[r²SCANh] zinc blende ZnS (F-43m): volume = 20 A^3/atom [measured: volume = 19.09 Å³/atom (diffraction)]
[PBE] CsCl-type TmCd: volume = 25 A^3/atom [measured: volume = 24.21 Å³/atom (diffraction)]
[vdW-DF3-opt2] AgBiP2S6 (P-1): volume = 22 A^3/atom [measured: volume = 21.67 Å³/atom (293 K, diffraction)]
[LDA] CsCdInTe3 (C2/c) (remark: it relaxed far from the starting structure): volume = 38 A^3/atom [measured: volume = 39.58 Å³/atom (293 K, diffraction)]
[PBE] monoclinic Cu2GeS3 (Cc): volume = 19 A^3/atom
[PET-OMATPES (a learned potential that was trained on r²SCAN), at its own relaxed structure and not DFT's] NbF5 (C2/m): volume = 14 A^3/atom [measured: volume = 14.72 Å³/atom (diffraction)]
[HSE06+D3] TiOCl (Pmmn): volume = 16 A^3/atom [measured: volume = 17.06 Å³/atom (diffraction)]
[r²SCAN+rVV10] orthorhombic VIr: volume = 13 A^3/atom [measured: volume = 13.67 Å³/atom (diffraction)]